| Compound | Space group | System | Theory | Result | measured |
|---|---|---|---|---|---|
| Al₅As₃InSb₃ | P3m1 | silicon-on-indium substitution (Si_In), 1/4 substitution | DFT-r2SCAN | lattice parameter along the a axis 4.244 angstrom; c-axis lattice parameter 20.66 angstrom; avg. dopant–NN distance (4 neighbors) 2.428 angstrom; lattice volume change on a per-atom basis -0.813 % | - |
| Pd2In3 | P-3m1 | Ag substituting for Pd, 1 in 12 | DFT-r2SCAN | lattice parameter along the a axis 4.562 angstrom; c-axis lattice parameter 5.583 angstrom; avg. dopant–NN distance (11 neighbors) 2.928 angstrom; lattice volume change on a per-atom basis 0.779 % | - |
| BaMn₂O₁₄Si₄Sr₂ | C2 | - | DFT-HSE06 | lattice parameter along the a axis 14.67 angstrom; unit-cell edge length b 7.786 angstrom; c-axis lattice parameter 5.169 angstrom | a = 14.59, b = 7.769, c = 5.141 Å (diffraction structure determination, on the paper's own axes) |
| ilmenite-type ZnSiO3 | R-3 | In substituting for Si, 1 in 8 | DFT-r2SCAN | lattice parameter along the a axis 4.832 angstrom; c-axis lattice parameter 13.80 angstrom; avg. dopant–NN distance (6 neighbors) 2.101 angstrom; lattice volume change on a per-atom basis 3.759 % | - |
| Ba2InReO6 | Fm-3m | Cd substituting for In, 1 in 4 | DFT-PBEsol | lattice parameter along the a axis 8.225 angstrom; avg. dopant–NN distance (6 neighbors) 2.214 angstrom; lattice volume change on a per-atom basis 0.775 % | - |
| AlLa₂Mg | P4/mmm | - | DFT-r2SCAN | lattice parameter along the a axis 3.838 angstrom; c-axis lattice parameter 8.051 angstrom | - |
| AgPdZr | P4/nmm | vanadium-on-zirconium substitution, 1/8 substitution | DFT-r2SCAN | lattice parameter along the a axis 3.366 angstrom; c-axis lattice parameter 9.455 angstrom; avg. dopant–NN distance (14 neighbors) 3.043 angstrom; lattice volume change on a per-atom basis -2.076 % | - |
| Sb₄SiTe₇ | P-3m1 | germanium-on-antimony substitution (Ge_Sb) (site 1 of 2), 1/12 substitution | r²SCAN+rVV10 | lattice parameter along the a axis 4.217 angstrom; c-axis lattice parameter 23.84 angstrom; avg. dopant–NN distance (6 neighbors) 3.033 angstrom; lattice volume change on a per-atom basis -1.540 % | - |
| La₂Pd₃Sn₄Zn | C222 | - | DFT-PBEsol | lattice parameter along the a axis 6.354 angstrom; unit-cell edge length b 6.366 angstrom; c-axis lattice parameter 10.96 angstrom | - |
| NbS₄W | R3m | - | r²SCAN+D3(BJ) | lattice parameter along the a axis 3.248 angstrom; c-axis lattice parameter 73.00 angstrom | - |
| As₃Nb₇P₅Ta | C2 | - | DFT-r2SCAN | lattice parameter along the a axis 10.69 angstrom; unit-cell edge length b 11.57 angstrom; c-axis lattice parameter 4.785 angstrom | - |
| Al₂LaMgPt₂ | P-3m1 | - | DFT-r2SCAN | lattice parameter along the a axis 4.375 angstrom; c-axis lattice parameter 7.158 angstrom; ρ_calc 8.502 g/cc; average nearest-neighbour interatomic distance 2.709 angstrom; shortest nearest-neighbor distance 2.534 angstrom | - |
| In5Al3P7As | R3m | Sb substituting for P (site 6 of 7), 1 in 28 | DFT-r2SCAN | lattice parameter along the a axis 4.090 angstrom; c-axis lattice parameter 80.44 angstrom; avg. dopant–NN distance (4 neighbors) 2.712 angstrom; lattice volume change on a per-atom basis 1.044 % | - |
| SZn | P3m1 | carbon-on-sulfur substitution (C_S) (site 8 of 8), 1/24 substitution | DFT-r2SCAN | lattice parameter along the a axis 3.790 angstrom; c-axis lattice parameter 24.75 angstrom; avg. dopant–NN distance (4 neighbors) 2.049 angstrom; lattice volume change on a per-atom basis -1.696 % | - |
| Ga₂NV₃ | P4₁32 | carbon-on-nitrogen substitution (C_N), 12.5% C substitution | DFT-r2SCAN | lattice parameter along the a axis 6.563 angstrom; avg. dopant–NN distance (6 neighbors) 2.068 angstrom; lattice volume change on a per-atom basis 0.264 % | - |
| α-SSn | - | arsenic-on-sulfur substitution (As_S), 1/16 substitution | DFT-r2SCAN | lattice parameter along the a axis 11.40 angstrom; unit-cell edge length b 3.930 angstrom; c-axis lattice parameter 4.549 angstrom; avg. dopant–NN distance (3 neighbors) 2.717 angstrom; lattice volume change on a per-atom basis -0.762 % | - |
| Fe₂PdPt | P2/m | zinc-on-platinum substitution (Zn_Pt), 1/8 substitution | DFT-PBEsol | lattice parameter along the a axis 5.334 angstrom; unit-cell edge length b 2.663 angstrom; c-axis lattice parameter 7.912 angstrom; avg. dopant–NN distance (12 neighbors) 2.639 angstrom; lattice volume change on a per-atom basis -0.602 % | - |
| In7P4As2Sb | Cm | - | DFT-r2SCAN | lattice parameter along the a axis 7.410 angstrom; unit-cell edge length b 4.278 angstrom; c-axis lattice parameter 24.68 angstrom | - |
| Z phase (CrNNb) | - | - | DFT-r2SCAN | lattice parameter along the a axis 3.007 angstrom; c-axis lattice parameter 7.365 angstrom; ρ_calc 7.922 g/cc; average nearest-neighbour interatomic distance 2.076 angstrom; shortest nearest-neighbor distance 2.040 angstrom | a = 3.037, c = 7.391 Å (diffraction) |
| L12 Pd₃Ti | - | platinum-on-palladium substitution (Pt_Pd), 4.17% Pt substitution | DFT-r2SCAN | lattice parameter along the a axis 3.894 angstrom; avg. dopant–NN distance (12 neighbors) 2.754 angstrom; lattice volume change on a per-atom basis 0.096 % | - |
| NbS | P-3m1 | - | DFT-PBEsol | lattice parameter along the a axis 3.250 angstrom; c-axis lattice parameter 6.603 angstrom | - |
| Ni₉Sb₂Ta | P4/mmm | - | DFT-r2SCAN | lattice parameter along the a axis 3.672 angstrom; c-axis lattice parameter 11.05 angstrom | - |
| Sb₂Se₂Te | R3m | - | r²SCAN+D3(BJ) | lattice parameter along the a axis 4.112 angstrom; c-axis lattice parameter 29.57 angstrom | a = 4.112, c = 29.495 Å (diffraction) |
| Mg5Zn | P4/mmm | - | DFT-r2SCAN | lattice parameter along the a axis 3.162 angstrom; c-axis lattice parameter 12.57 angstrom | - |